At the r2SCAN level, a neutral As vacancy (8-fold site) in Sr2Ag4SbAs3 in P-4m2 (30-atom cell) shows a density of states within about 0.4 eV of the Fermi level of 0.232 states/eV per atom.
According to r2SCAN, the neutral point defect Vac_Mn in tetragonal Zr2MnZn in P4/mmm (32-atom cell) has a density of states within about 0.4 eV of the Fermi level of 0.757 states/eV per atom.
According to r2SCAN, the point defect Sc_Nb in A15 Nb3Ge in Pm-3n (4.17% Sc) has a lattice constant a of 5.159 Å, a mean distance from the doped site to its 14 nearest neighbours of 3.037 Å and a change in volume per atom of 0.658 %.
According to r2SCAN, the neutral point defect Vac_C in rhombohedral CsCO3 in R-3c (40-atom cell) has a largest spin moment on one atom of 0.241 μB.
At the PBEsol level, a (110) film of Ti2FeIn (about 8 Å thick (on the ordered crystal's own axes), with Ga for the outermost In) shows a density of states within about 0.2 eV of the Fermi level of 0.982 states/eV per atom.
According to r2SCAN, the point defect Zn_Cd (site 4 of 7) in rhombohedral Cd7Se2Te5 in R3m (1 in 21) has a lattice constant a of 4.536 Å, a lattice constant c of 77.83 Å, a mean distance from the doped site to its 4 nearest neighbours of 2.595 Å and a change in volume per atom of -0.967 %.
According to PET-OMat-S (machine-learned potential), monoclinic V2OH2F2 in C2/c (remark: doubtful: the cell and its end members may not have kept one structure) has an energy of mixing from V2OF4 and V2OH4 in the C2/c structure of 23.87 meV/atom.
At the r2SCAN level, the (110) surface plane of tetragonal MgNb2Ir3 in P4/mmm (8.3 Å film) shows a surface energy of 2.38 J/m2.
According to r2SCAN, CsLaPbF6 in P321 has a lattice constant a of 6.820 Å, a lattice constant c of 7.697 Å, a density of 6.353 g/cm³, a mean distance to the nearest neighbour of 2.466 Å and a mean distance from Pb to its 6 nearest neighbours of 2.520 Å.
At the PET-OMat-S (machine-learned potential) level, the point defect In_Zn in tetragonal Y5Zn2Bi in I4/mcm (1 in 8) shows a substitution energy of -0.26 eV.
At the BEEF-vdW level, an ultrathin sheet of NiBi2F8 shows an electron affinity of 6.38 eV.
According to r2SCAN, the (001) surface plane of orthorhombic Ti5WRu6 in Immm (12.9 Å film) has a mean distance to the nearest neighbour of 2.599 Å, a distance between the film's outermost nuclei of 11.09 Å and a shortest distance between two atoms of 2.485 Å.
According to WC, Cu8Al in I4/mmm has a density of states within about 0.2 eV of the Fermi level of 0.324 states/eV per atom.
At the PBEsol level, tetragonal PtCu2Al in I-4m2 shows a formation energy of -0.49 eV/atom.
According to r2SCAN, the neutral point defect Va_C (next to 6 Hf) in cubic Hf3VC4 in Pm-3m (32-atom cell) has a mean outward shift of the defect site's first shell of neighbours of 0.053 Å and a largest shift of a host atom of 0.053 Å.
At the HSE06 level, the (010) surface of Zn4SSe3 in Cm (5.9 Å film) shows an ionization potential of 6.38 eV.
According to vdW-DF-cx, monoclinic CoCu7 in P2/m has a density of states within about 0.4 eV of the Fermi level of 0.569 states/eV per atom, a spin polarisation near the Fermi level of -43.56 % and a largest spin moment on one atom of 1.308 μB.
At the MS-PBEl level, NiCu2Al in I-4m2 (remark: doubtful: it includes the strain energy of another functional's geometry) shows a formation energy of -0.31 eV/atom.
At the r²SCAN+rVV10 level, the (100) surface plane of orthorhombic CaMgGe in Pnma (18.5 Å film) shows an ionization potential of 2.16 eV.
According to HSE06, the (100) surface of AgCu2PSe4 in I-42m (14.3 Å film) has a calculated smallest direct gap of 1.810 eV.
At the PBEsol level, the (110) surface of Ti5Ru4Rh in P4/mmm (4.3 Å film) shows a density of states within about 0.2 eV of the Fermi level of 0.675 states/eV per atom.
At the EAM (force field) level, Co2PtNi4 in Imm2 shows a shear modulus (Hill average) of 67.93 GPa, a Young's modulus (Hill average) of 181.6 GPa, a Poisson's ratio (Hill average) of 0.337, a longitudinal speed of sound in a polycrystal of 4.918 km/s, a transverse speed of sound in a polycrystal of 2.439 km/s and an elastic Debye temperature of 362.3 K.
According to PBEsol, tetragonal UIrSi3 in I4mm has a lattice constant a of 4.121 Å and a lattice constant c of 9.693 Å. In the lab, UIrSi3 (I4mm) shows a = 4.172, c = 9.96 Å (tetragonal BaNiSn3-type, powder X-ray diffraction).
At the MACE-MPA-0 (machine-learned potential) level, monoclinic Hf2N2O in C2/m shows a volume of 12.0 Å³/atom.